formula, space group, case, functional, remark, result, experiment
InGaNAs, R3m, -, PBEsol, doubtful, DOS near EF (about ±0.2 eV) 0.320 states/eV per atom; mean carrier speed at the Fermi energy 3.707 10⁵ m/s, -
Zr₃Si₅C₈, No. 156, -1% uniaxial strain along [0001], RPBE, -, hole effective mass (harmonic mean over directions) 0.375 mₑ, -
Hg₆SSe₃Te₂, No. 156, -, Stillinger-Weber (force field), -, Hill shear modulus 16.68 GPa; E_VRH 44.94 GPa; C11 70.48 GPa; C12 38.66 GPa; C13 36.15 GPa; C33 78.87 GPa, -
CoAl₅, No. 167, -, PBEsol, -, bulk modulus 112 GPa, -
Ge₂STe, No. 8, -, GLLB-SC, -, calculated minimum direct band gap 0.841 eV, -
MgSiAs2O8, Amm2, +2% uniaxial strain along [010], PBEsol, doubtful, hole effective mass (harmonic mean over directions) 2.761 mₑ, -
pyrite-type germanium oxide, -, -, PBE, -, volume 9.0 Å³/atom, GeO2 (P42/mnm): volume 9.21 Å³/atom (diffraction)
TiO2(B), C2/m, +0.75% uniaxial strain along [010], PBEsol, -, electron band mass 2.09 mₑ, "unstrained TiO2 (anatase, I41/amd): electron mass 1 m_e (smallest effective mass, slightly oxygen-deficient)"
BAlSb₂, No. 156, -, PET-OMAD-S (machine-learned potential), -, lowest Γ-point phonon frequency excluding acoustic modes (imaginary reported as negative) 41.14 cm⁻¹, -
fct iron platinum, -, -1% biaxial strain in the (001) plane, MEAM (force field), -, elastic strain energy 1.860 meV atom⁻¹; average of the two in-plane principal stresses (tension taken as positive) -2.311 GPa, -
Mn₂Pt₃Ni₃, No. 99, -, PBE, -, net magnetization 1.16 μB/atom, -
Ba3B2As4, P212121, +2% biaxial strain in the (010) plane, PBEsol, -, unit cell dimension a 4.862 Å; cell parameter along the b axis 13.28 Å; c lattice constant 17.23 Å; density 4.378 g cm⁻³; average nearest-neighbor distance 2.307 Å; shortest As nearest-neighbour distance 1.860 Å, -
monoclinic Cr₃Se₄, -, -, MACE-MPA-0 (machine-learned potential), -, volume 20.2 Å³/atom, -
Hf₃TiS₈, No. 25, -, HSE06+D3(BJ), -, calculated minimum direct band gap 2.020 eV, -
HfNbTi₂Si₄, No. 25, at 12 GPa, PBE, -, DOS near EF (about ±0.2 eV) 0.543 states/eV per atom, -
ScSi₂NbO₈, No. 119, -, PBEsol, -, hole effective mass (harmonic mean over directions) 2.450 mₑ, -
HfSSe, -, sheet, WC, -, calculated minimum direct band gap 0.660 eV, -
Mn5Si3-type pentamolybdenum trisilicide, -, -1% uniaxial strain along [0001], r2SCAN, -, "DOS near EF (about ±0.4 eV) 0.766 states/eV per atom; elastic strain energy 1.751 meV atom⁻¹; σ (uniaxial, tension positive) -3.600 GPa", -
ScAlN₂, No. 123, -, rSCAN, -, lowest Γ-point phonon frequency excluding acoustic modes (imaginary reported as negative) 158.8 cm⁻¹, -
WGeSi, Amm2, -1% uniaxial strain along [010], LAK, doubtful, DOS near EF (about ±0.4 eV) 0.120 states/eV per atom, -
Sr₃CrN₃, No. 176, -, r2SCAN, -, DOS near EF (about ±0.4 eV) 0.213 states/eV per atom, -
Si₂GeC, No. 115, +0.8% uniaxial strain along [110], PET-OMat-S (machine-learned potential), -, volume 15.4 Å³/atom, -
ThCoGa4, Cmcm, -4.5% uniaxial strain along [001], r2SCAN, -, longest Ga bond length in the first coordination shell 3.192 Å; mean strain normal to the load axis 1.515 %, -
B₄NPAs₂, No. 160, -, GFN1-xTB (tight binding), -, volume 11.1 Å³/atom, -
magnesia (MgO), -, atomically thin sheet, PBE, -, average nearest-neighbor distance 2.001 Å; thickness between the outermost atoms 0.000 Å; unit cell dimension a 2.830 Å; average of the 4 shortest interatomic distances from the Mg site 2.001 Å, -
Mn₂SSe, No. 166, +3% biaxial strain in the (0001) plane, PBEsol, -, largest atomic spin magnetic moment 3.959 μ_B; elastic strain energy 11.38 meV atom⁻¹; average of the two in-plane principal stresses (tension taken as positive) 3.756 GPa, -
calcite-type zinc(II) carbonate, -, -, GW (G0W0 from PBE), -, calculated bandgap 6.16 eV, -
Cd₃S₂Se, No. 119, -, PBEsol, -, bulk modulus 58 GPa, -
Au₂In₆Sn, No. 164, P3m1 order with 17% unlike pairs, r2SCAN, doubtful, DOS near EF (about ±0.4 eV) 0.309 states/eV per atom, -
MnO2, Pnnm, -, LDA, -, net magnetization 0.00 μB/atom, -
HfV₄Si₃, No. 140, -, r2SCAN, -, density 6.952 g cm⁻³; average nearest-neighbor distance 2.464 Å; unit cell dimension a 9.597 Å; c lattice constant 4.840 Å; average of the 6 shortest interatomic distances from the Hf site 2.593 Å, -
CdZnAl4O8, F-43m, +3% uniaxial strain along [110], PBE, -, "elastic strain energy 5.819 meV atom⁻¹; σ (uniaxial, tension positive) 6.137 GPa", -